PBEsol predicts that C substituting for N (site 7 of 8) in Ta3Nb5N8 (space group P3m1) (4.17% C) has a lattice constant a of 2.935 Å, a lattice constant c of 22.89 Å, a mean distance from the doped site to its 6 nearest neighbours of 2.216 Å and a change in volume per atom of 0.179 %. r²SCAN predicts that Nb6AlSn (space group Pm-3) has a lattice constant a of 5.241 Å, a density of 8.112 g/cm³, a mean distance to the nearest neighbour of 2.629 Å and a mean distance from Sn to its 12 nearest neighbours of 2.950 Å. PBE predicts that Si5C4Ge (space group Cm) has a lattice constant a of 5.595 Å, a lattice constant b of 16.56 Å and a lattice constant c of 3.160 Å. PBEsol gives LiPdAgIn (space group F$\bar{4}$3m) a lattice constant a of 6.370 Å, a density of 8.637 g/cm³, a mean distance to the nearest neighbour of 2.758 Å and a shortest distance between two atoms of 2.758 Å. r²SCAN predicts that C substituting for N (site 1 of 3) in Hf3ZrN4 (space group Pmmm) (12.5% C) has a lattice constant a of 3.211 Å, a lattice constant b of 4.546 Å, a lattice constant c of 6.441 Å, a mean distance from the doped site to its 6 nearest neighbours of 2.251 Å and a change in volume per atom of 1.069 %. r2SCAN+D3(BJ) predicts that WSSe (space group P$\bar{6}$m2) has a lattice constant a of 3.230 Å and a lattice constant c of 25.51 Å. PBE gives HfNbCN (space group R3m) a lattice constant a of 3.195 Å, a lattice constant c of 15.76 Å, a density of 10.64 g/cm³, a mean distance to the nearest neighbour of 2.249 Å and a shortest distance between two atoms of 2.225 Å. PBEsol gives Ge$_{11}$Si (space group P1) a lattice constant a of 4.013 Å, a lattice constant b of 8.025 Å and a lattice constant c of 8.924 Å. PBE predicts that a zirconium atom occupying a hafnium lattice site in HfTiH$_{4}$ (space group R$\bar{3}$m) (25% Zr) has a lattice constant a of 3.304 Å, a lattice constant c of 15.43 Å, a mean distance from the doped site to its 8 nearest neighbours of 2.043 Å and a change in volume per atom of 0.755 %. r2SCAN+D3(BJ) predicts that I substituting for Te (6-fold site) in InSbSeTe2 (space group R3m) (1 in 14) has a lattice constant a of 4.228 Å, a lattice constant c of 29.48 Å, a mean distance from the doped site to its 6 nearest neighbours of 3.299 Å and a change in volume per atom of 0.757 %. PBE gives GaAlSb$_{2}$ (space group Cm) a lattice constant a of 7.610 Å, a lattice constant b of 4.401 Å, a lattice constant c of 7.608 Å, a density of 4.699 g/cm³, a mean distance to the nearest neighbour of 2.691 Å and a mean distance from Sb to its 4 nearest neighbours of 2.693 Å. r²SCAN gives Mg$_{3}$SSe$_{2}$ (space group P$\bar{3}$m1) a lattice constant a of 3.800 Å and a lattice constant c of 9.310 Å. PBEsol gives FeB-type TiSi (space group Pnma) a lattice constant a of 6.455 Å, a lattice constant b of 3.622 Å, a lattice constant c of 4.963 Å, a density of 4.348 g/cm³, a mean distance to the nearest neighbour of 2.468 Å and a shortest distance between two atoms of 2.391 Å. Measurements on it find a = 6.55, b = 3.64, c = 4.99 Å (published cell of synthetic TiSi, on the paper's own axes) and a density of 4.34 g/cm³ (FeB type). PBE gives FePd (space group R$\bar{3}$m) a lattice constant a of 2.718 Å and a lattice constant c of 13.06 Å. r²SCAN gives Hf$_{2}$TiCN$_{2}$ (space group P3m1) a lattice constant a of 3.175 Å, a lattice constant c of 7.690 Å, a density of 11.00 g/cm³, a mean distance to the nearest neighbour of 2.204 Å and a shortest distance between two atoms of 2.178 Å. PBE gives SnSi$_{4}$C$_{5}$ (space group P3m1) a lattice constant a of 3.194 Å and a lattice constant c of 13.14 Å.